Simulation summary

According to PBE, the iron fluoride Fe2F7 (space group Imma) has a calculated VBM–CBM gap of 0.62 eV.
According to DD-RSH-CAM with spin-orbit coupling, the sodium gallium telluride NaGaTe2 (space group I4/mcm) has a calculated VBM–CBM gap of 1.10 eV.
According to HSEsol, the magnesium zinc selenide Mg3ZnSe4 (space group I-42m) has a calculated VBM–CBM gap of 3.23 eV.
At the HSE06 level, SrSeF6 (space group Fm-3m) shows a calculated VBM–CBM gap of 5.94 eV.
According to r²SCAN, Ta3Os2C3 (space group I4/mmm) (no spin) has a calculated VBM–CBM gap of 0.00 eV.
At the r²SCAN+rVV10 level, the rubidium manganese copper antimonide RbMn2CuSb2 (space group I4/mmm) shows a calculated VBM–CBM gap of 0.79 eV.
At the r²SCAN level, K5Au4Cl (space group R-3m) shows a calculated VBM–CBM gap of 1.11 eV.
According to DD-RSH-CAM with spin-orbit coupling, CsPH2 (space group Amm2) has a calculated VBM–CBM gap of 3.74 eV.
According to HSE06, Sr2ScTaO6 (space group Fm-3m) has a calculated VBM–CBM gap of 4.78 eV.
According to HSE06, the silver cadmium arsenide AgCdAs (space group Pnma) has a calculated VBM–CBM gap of 0.00 eV.
At the HSE06 level, the tantalum iridium silicide TaIrSi (space group F-43m) shows a calculated VBM–CBM gap of 1.45 eV.
According to HSE06, BaGeH3 (space group C2/m) has a calculated VBM–CBM gap of 1.53 eV.
At the HSE06 level, In3AlAs2P2 (space group Pmc2_1) shows a calculated VBM–CBM gap of 1.54 eV.
According to HSE06, the thallium calcium iodide TlCaI3 (space group R3c) has a calculated VBM–CBM gap of 4.39 eV.
At the r²SCANh level, the iron vanadium oxide FeVO3 (space group R-3) shows a calculated VBM–CBM gap of 0.98 eV.
According to r²SCANh, monoclinic zinc tungsten oxide has a calculated VBM–CBM gap of 4.20 eV.
According to HSEsol, the potassium gold telluride KAu3Te2 (space group P-3m1) has a calculated VBM–CBM gap of 1.38 eV.
At the r²SCAN+rVV10 level, the manganese niobium sulfide MnNb2S4 (space group Pc) shows a calculated VBM–CBM gap of 0.50 eV.
According to r²SCAN+U, the lithium zinc iron fluoride LiZnFeF6 (space group P-42_1m) has a calculated VBM–CBM gap of 2.71 eV.
At the r²SCAN+U level, the cesium cobalt iron oxide Cs3Co2Fe2O8 (space group P1) shows a calculated VBM–CBM gap of 0.82 eV.
According to r²SCAN, the lanthanum bismuth nitride LaBiN2 (space group C2/c) has a calculated VBM–CBM gap of 0.97 eV.
According to an optimally tuned hybrid with spin-orbit coupling, the potassium hafnium oxide K4Hf5O12 (space group P-3m1) has a calculated VBM–CBM gap of 5.75 eV.
At the PBE level, Sc2Fe4Co7 intermetallic (space group R-3m) shows a calculated VBM–CBM gap of 0.00 eV.
At the r²SCAN level, tetragonal thallium indium telluride shows a calculated VBM–CBM gap of 0.92 eV. When TlInTe2 (I4/mcm) is measured, the band gap is 0.86 eV (indirect).
At the DD-r²SCANH level, MgAlSiN3 (space group Cc) shows a calculated VBM–CBM gap of 6.57 eV.
According to r²SCAN, the cadmium rhodium tin selenide CdRh2SnSe4 (space group P2/m) (no spin) has a calculated VBM–CBM gap of 0.00 eV.
At the HSE06 level, LuIr(BO3)2 (space group R-3) shows a calculated VBM–CBM gap of 3.92 eV.
According to r²SCAN, Na2MgPb (space group P63/mmc) has a calculated VBM–CBM gap of 0.00 eV. Measurements on Na2MgPb (P63/mmc) find a band gap of 0 eV (metallic, no gap).
At the HSE06 level, sodium tetrathiotantalate (space group P-43m) shows a calculated VBM–CBM gap of 4.27 eV.
At the HSE06 level, CsBaF3 (space group Pnma) shows a calculated VBM–CBM gap of 7.73 eV.
According to HSE06, the ruthenium phosphide RuP3 (space group P-1) has a calculated VBM–CBM gap of 1.93 eV.
At the HSE06 level, KLiSiF6 (space group P312) shows a calculated VBM–CBM gap of 9.73 eV.